formula	space group	case	theory	remark	result	expt.
Ag3CuIn4	Pmm2	+1.5% biaxial strain in the (001) plane, other dimensions held	r²SCAN	-	density of states within about 0.2 eV of the Fermi level 0.339 states/eV per atom; energy relative to the unstrained cell 4.234 meV/atom; mean in-plane stress, positive in tension 2.240 GPa	-
Sc$_{2}$AlInN$_{4}$	Fmmm, orthorhombic	-	GGA-PBEsol	-	formation energy -1.23 eV per atom	-
HfMn$_{4}$Al$_{8}$	I4/mmm, tetragonal	-	MACE-MPA-0 (machine-learned potential)	-	volume 14.4 Å³ per atom	-
WReS$_{2}$Se$_{2}$	Pm, monoclinic	biaxial ε$_{∥}$ = +1.5%, (001) plane	PBE+D3(BJ)	-	lattice constant a 5.633 Å; lattice constant b 3.233 Å; lattice constant c 12.35 Å; density 8.744 g/cm³; mean distance to the nearest neighbour 2.435 Å; shortest distance from S to its first shell of neighbours 2.362 Å	-
Cu3VSe2S2	Cmm2	-1.2% biaxial strain in the (010) plane	PET-OMAD-S+D3(BJ) (machine-learned potential)	-	volume 18.4 Å³ per atom	-
CaPd$_{5}$	P6/mmm, hexagonal	biaxial ε$_{∥}$ = -0.8%, (0001) plane	GGA-PBE	-	density of states within about 0.2 eV of the Fermi level 0.926 states/eV per atom; energy relative to the unstrained cell 1.506 meV/atom; mean in-plane stress, positive in tension -1.645 GPa	-
CaCdO2	P4/mmm	-	GGA-PBE	-	density of states at the Fermi level 0.101 states/eV per atom	-
Nb$_{3}$Ni$_{3}$GeSi$_{2}$	P$\bar{6}$2m, hexagonal	pressure: 12 GPa	PW91	-	theoretical band gap 0.00 eV	-
LiAsSe$_{2}$	P4/mmm, tetragonal	-	PET-MAD-S 1.6 (machine-learned potential)	-	volume 19.6 Å³ per atom	LiAsSe2 (Cc): volume = 21.74 Å³/atom (100 K, diffraction)
FePtP	P-62m	-	GGA-PBE	-	lattice constant a 6.224 Å; lattice constant c 3.754 Å; density 11.15 g/cm³; mean distance to the nearest neighbour 2.316 Å	-
Pd$_{2}$Se$_{3}$S	P2$_{1}$, monoclinic	biaxial ε$_{∥}$ = +0.75%, (001) plane	rev-vdW-DF2	doubtful	energy relative to the unstrained cell 0.954 meV/atom	-
GaAlN$_{2}$	P3m1, trigonal	uniaxially strained by +0.5% along [1$\bar{1}$00]	GGA-PBEsol	-	volume 10.9 Å³ per atom	-
Sb$_{4}$S$_{3}$Te$_{3}$	C2/m, monoclinic	+1.5% biaxial strain in (100), no Poisson relaxation	PBE+D3(BJ)	-	mean distance to the nearest neighbour 2.783 Å; shortest distance from Sb to its first shell of neighbours 2.606 Å; longest distance from Sb to its first shell of neighbours 3.071 Å	-
Pb$_{2}$HfTiO$_{6}$	Fm$\bar{3}$m, cubic	-	PBE+U	-	electron effective mass 0.28 electron masses	-
Mo2NbCN2	P3m1	on the lattice of Ta2NbCN2	GGA-PBE	-	density of states within about 0.2 eV of the Fermi level 0.353 states/eV per atom; Drude plasma energy (mean over directions) 3.609 eV; Drude plasma energy (in the basal plane) 4.036 eV; Drude plasma energy (along c) 2.548 eV; resistivity times mean free path, ρλ (mean over directions) 15.23 10⁻¹⁶ Ω m²; resistivity times mean free path, ρλ (in the basal plane) 12.80 10⁻¹⁶ Ω m²	-
PdSb	Fm$\bar{3}$m, cubic	-	MACE-MPA-0 (machine-learned potential)	-	energy relative to the P63/mmc structure 195.4 meV/atom	-
YAl$_{2}$N$_{3}$	P3m1, trigonal	-	PBEsol0	-	theoretical smallest direct gap 4.504 eV	-
K$_{2}$ClBr	R$\bar{3}$m, rhombohedral	biaxial ε$_{∥}$ = -1.6%, (0001) plane	GGA-PBE	-	strain normal to the (0001) plane 1.520 %	-
Al$_{3}$PAsSb	P3m1, trigonal	-	RPBE	-	electron effective mass 0.16 electron masses	-
TlGaSSe	P3m1, trigonal	biaxial ε$_{∥}$ = +1.5%, (0001) plane	PBE+D3(BJ)	-	volume 26.5 Å³ per atom	-
MgSiN$_{2}$	R3m, rhombohedral	-	GGA-PBE	-	volume 11.1 Å³ per atom	-
Cu$_{2}$ScPd	P4/mmm, tetragonal	-	GGA-PBEsol	-	density 8.026 g/cm³; mean distance to the nearest neighbour 2.720 Å; lattice constant a 3.847 Å; lattice constant c 3.893 Å; mean distance from the Sc site to its 14 nearest neighbours 2.891 Å	-
PtGeSb2Te5	P3m1	+1.5% biaxial strain in the (0001) plane	rev-vdW-DF2	-	volume 28.4 Å³ per atom	-
GaAl$_{3}$P$_{3}$As	R3m, rhombohedral	uniaxially strained by +3% along [0001]	LDA	-	hole mass (harmonic mean over directions) 0.286 m_e	-